{"compound": "In2S5", "space_group": "Cc, no. 9", "method": "HSE06", "remark": "doubtful: this method may have relaxed the cell to another structure than the given one", "calculated largest spacing between adjacent energy levels near the Fermi level [eV]": 2.154, "calculated gap between the highest occupied and lowest unoccupied levels [eV]": 2.154}
{"compound": "Fr2TlTaO4", "space_group": "Imm2", "method": "DSH", "calculated largest spacing between adjacent energy levels near the Fermi level [eV]": 6.100, "calculated gap between the highest occupied and lowest unoccupied levels [eV]": 6.100}
{"compound": "palmierite-type V2Sr3O8", "system": "rubidium-for-strontium substitution (6-fold site), 1 in 12", "lab value": "undoped V2Sr3O8 (R-3m): band gap 3.75 eV (powder, UV-vis diffuse reflectance)", "method": "HSE06", "calculated largest spacing between adjacent energy levels near the Fermi level [eV]": 3.430, "total magnetization of the cell [Bohr magnetons]": 1, "highest spin moment of any atom [Bohr magnetons]": 0.089}
{"compound": "Hg2CdMgSe4", "space_group": "I-42m, no. 121", "method": "HLE17", "calculated largest spacing between adjacent energy levels near the Fermi level [eV]": 1.018, "calculated gap between the highest occupied and lowest unoccupied levels [eV]": 1.018}
{"compound": "GaInCaF6", "space_group": "P312, no. 149", "method": "HSE06", "calculated largest spacing between adjacent energy levels near the Fermi level [eV]": 4.739, "calculated gap between the highest occupied and lowest unoccupied levels [eV]": 4.739}
{"compound": "Cs2KCuF6", "space_group": "Fm-3m", "method": "PBE0-1/3", "remark": "doubtful", "calculated largest spacing between adjacent energy levels near the Fermi level [eV]": 6.325}
{"compound": "cubic antiperovskite Ca3SiO", "system": "germanium-for-silicon substitution, 1 in 7", "lab value": "undoped Ca3SiO (Pnma): band gap 0.87 eV (powder, diffuse reflectance)", "method": "HSE06", "calculated largest spacing between adjacent energy levels near the Fermi level [eV]": 0.469, "calculated gap between the highest occupied and lowest unoccupied levels [eV]": 0.469}
{"compound": "ZnSr2Ge2OS6", "space_group": "P-421m, no. 113", "system": "nitrogen-for-sulfur substitution (next to 1 Ge), 1 in 12", "lab value": "undoped ZnSr2Ge2OS6 (tetragonal, P-421m): band gap 3.3 eV", "method": "PBEsol", "remark": "doubtful", "calculated largest spacing between adjacent energy levels near the Fermi level [eV]": 1.153}